DFT results

NbSTe (#164) by PBE+D3(BJ) => average volume per atom 21.6 Å³/atom
WMo₂ReS₈ (#25), uniaxially strained by +0.75% along [001] by optB88-vdW (remark: doubtful: the average over energy may be far from the value at the Fermi level itself, and can even change the other way) => DOS within ~0.4 eV of E_F 0.235 states/eV per atom
ordered Ga₀.₅Al₀.₅Sb (#156) by PBE0 => calculated min. direct gap 1.460 eV
rutile (titanium dioxide) by PET-MAD-S 1.6 (machine-learned potential) => average volume per atom 10.4 Å³/atom; vs experiment: volume = 10.39 Å³/atom (300 K, diffraction)
Ba₃Gd₂WO₉ (#71) by PBE+U => a-axis lattice constant 6.155 Å, unit cell dimension b 8.722 Å, c-axis length 18.44 Å
GaSn (#194) by DFT (PBE) => DOS within ~0.2 eV of E_F 0.479 states/eV per atom, ⟨v_F⟩ 10.95 10⁵ m/s, structural energy difference relative to the Imm2 form -0.11 meV atom⁻¹
PbAl₂ZrO₆ (#44) by DFT (PBEsol) => calculated E_gap 2.29 eV
beta-magnesium arsenide by WC => ΔE_f -0.62 eV/atom; vs experiment: Mg3As2 (phase not stated): formation enthalpy = -371.5 kJ/mol (298 K)
lithium disulfide (#194) by DFT (PBEsol) => CBM effective mass 0.52 m_e
NaLiCu₂Se₂ (#99) by PET-OMat-S (machine-learned potential) => ΔE_f -0.62 eV/atom
WMoS₃Se (#156), -1.2% equibiaxial strain in (0001) by DFT-LDA => CBM effective mass 0.52 m_e
kappa-phase Hf₉W₄S, -1% equibiaxial strain in (0001) by MACE-MPA-0 (machine-learned potential) => average volume per atom 19.7 Å³/atom
WGe₂SiO₈ (#44), under 4 GPa by DFT (PBE) => DOS within ~0.4 eV of E_F 0.217 states/eV per atom
GeC (P3m1), -3% biaxial strain in the (0001) plane by DFT (PBEsol) => calculated E_gap 1.82 eV
BiAlO₃ (#160), -1.2% equibiaxial strain in (0001) by DFT (PBEsol) => strain energy 4.141 meV atom⁻¹, mean biaxial stress (tension positive) -4.883 GPa
α-Ga2O3 (R-3c) by PET-OMAD-S (machine-learned potential) => average volume per atom 9.7 Å³/atom; vs experiment: Ga2O3 (C2/m): volume = 10.44 Å³/atom (273 K, diffraction)
CsLiZnF4 (P4/mmm) by DFT (PBE) => average volume per atom 17.2 Å³/atom
Y₂ScAlO₆ (#123) by DFT (PBE) => CBM effective mass 0.50 m_e
CsAuSe (Cmcm), +3.6% uniaxial strain along [100] by DFT (PBE) => strain energy 3.810 meV atom⁻¹, uniaxial stress σ (positive in tension) 0.823 GPa
NaNbO3 (R3m) by revPBE => average volume per atom 13.0 Å³/atom; vs experiment: NaNbO3 (Pbcm): volume = 11.89 Å³/atom (diffraction)
Cr₃TaCN₃ (#156), uniaxially strained by +0.8% along [0001] by DFT (PBEsol) => average volume per atom 8.7 Å³/atom
Cd₂PbSSe₂ (#119) by PBE0 => calculated min. direct gap 2.364 eV
strontium aluminum niobate (#123) by HSE06@PBE => calculated E_gap 2.50 eV
Ga3PAsSb (Cm) by DFT (PBEsol) => ΔE_f -0.25 eV/atom